Q: What does OFR2 give for tetragonal GaIn₂Zr [I4/mmm]?
A: The volume is 20.2 Å³/atom.

Task: estimate the PET-OMat-S (machine-learned potential) result for monoclinic Au₂BaAs₂ [P2₁/m].
Answer: volume 23.8 Å³/atom

Task: estimate the r2SCAN+rVV10 result for tetragonal PdCoTi₂ [P4/mmm].
Answer: volume 13.9 Å³/atom

Task: estimate the AM05 result for cubic AlCo₇ [Fm3̄m].
Answer: volume 10.5 Å³/atom

Q: What does MACE-MPA-0 (machine-learned potential) give for orthorhombic BiIn₃Au₂Co₁₀ [Pmmm]?
A: The volume is 14.3 Å³/atom.

Task: estimate the PET-OMat-S (machine-learned potential) result for trigonal Co₈W₂NbTa [P3m1].
Answer: volume 12.3 Å³/atom

Q: What does r2SCAN meta-GGA give for orthorhombic Ga₂MnSbO₈ [Cmmm]?
A: The volume is 10.2 Å³/atom.

Task: estimate the SOGGA result for cubic Pt₃V [Pm3̄m].
Answer: volume 14.3 Å³/atom
Measurements on Pt3V (Pm-3m) find a volume of 14.49 Å³/atom (diffraction).

Task: estimate the PET-OMat-S (machine-learned potential) result for tetragonal PbPt₅P [P4/mmm] ((110) biaxial strain, ε = -1.2%).
Answer: volume 16.6 Å³/atom

Task: estimate the DFT (PBEsol) result for Mg2MnSe3 [Imm2] (at 2 GPa).
Answer: volume 24.6 Å³/atom

Task: estimate the HSE06+D3 result for triclinic C₂H₇N₃O₂ [P1̄] ((010) biaxial strain, ε = +1.2%).
Answer: volume 7.9 Å³/atom
Measurements on unstrained C2H7N3O2 (P-1) find a volume of 7.98 Å³/atom (293 K, diffraction).

Task: estimate the HSE06+D3 result for fcc argon (at 2 GPa).
Answer: volume 30.8 Å³/atom

Q: What does DFT-LDA give for tetragonal BiY₂O₂ [I4/mmm] (+1.2% [100] uniaxial strain)?
A: The volume is 19.1 Å³/atom.

Task: estimate the MACE-MPA-0 (machine-learned potential) result for orthorhombic copper(I) gallium oxide (CuGaO₂) [Pna2₁].
Answer: volume 12.4 Å³/atom
Experiment gives it a volume of 11.90 Å³/atom (293 K, diffraction).

Task: estimate the r2SCAN meta-GGA result for D019 SnTi₃ ((0001) biaxial strain, ε = -1%).
Answer: volume 17.6 Å³/atom

Q: What does DFT (PBEsol) give for triclinic TeS [P1] (at 1 GPa)?
A: The volume is 24.9 Å³/atom.

Q: What does r2SCAN meta-GGA give for rhombohedral Pb₂CGe [R3m] (-1.5% [0001] uniaxial strain)?
A: The volume is 25.0 Å³/atom.

Q: What does r2SCAN meta-GGA give for D022 GaMn₃ (at 4 GPa)?
A: The volume is 12.5 Å³/atom.

Q: What does Stillinger-Weber (force field) give for orthorhombic HgCdSeTe [Pmm2] ((010) biaxial strain, ε = +2%)?
A: The volume is 31.4 Å³/atom.

Task: estimate the DFT (PBEsol) result for rhombohedral Mo₃AsP₂ [R32] (R32 atomic arrangement with 67% mixed pairs).
Answer: volume 14.7 Å³/atom

Task: estimate the r2SCAN meta-GGA result for NiAgGa4 [P4/mmm].
Answer: volume 16.8 Å³/atom

Task: estimate the r2SCAN meta-GGA result for Sr2Pd3CuBi4 [P-4m2].
Answer: volume 25.4 Å³/atom

Task: estimate the DFT (PBEsol) result for trigonal Rh₂PbS₆ [P3̄1m].
Answer: volume 18.7 Å³/atom

Q: What does DFT-LDA give for tetragonal BiSrCs [P4/nmm] (at 1 GPa)?
A: The volume is 43.5 Å³/atom.